Simulation summary

According to PET-OMat-S (machine-learned potential), a neutral Te-on-Ga antisite (site 2 of 3) in a sheet of GaTe (36-atom cell, Te-rich) has a defect formation energy of 1.1 eV.
According to PBEsol0, iron replacing gallium (Fe$_{\mathrm{Ga}}$) in GaAs (P3m1) (substituted fraction x = 1/18) (remark: doubtful: the step to a band edge, which was taken from another method's bands, may not hold here) has a computed widest band gap in the vicinity of the Fermi level of 1.161 eV and a computed occupied-unoccupied gap of 1.161 eV. Experiment gives undoped GaAs (zincblende, F-43m) a band gap of 1.42 eV (298 K).
According to PBEsol+D3(BJ), a 2D form of rhombohedral BiI$_3$ (R$\bar{3}$) (1 ML) has an ionisation energy of 6.5 eV. In the lab, BiI3 (R-3) shows an ionisation energy of 6.3 eV (film, ultraviolet photoelectron spectroscopy).
According to SCAN, Cd substituting for In in InGaSbAs (R3m) (1 in 7) (remark: doubtful) has a density of electronic states g(E) within roughly 0.4 eV on either side of the Fermi level of 0.147 states/eV per atom.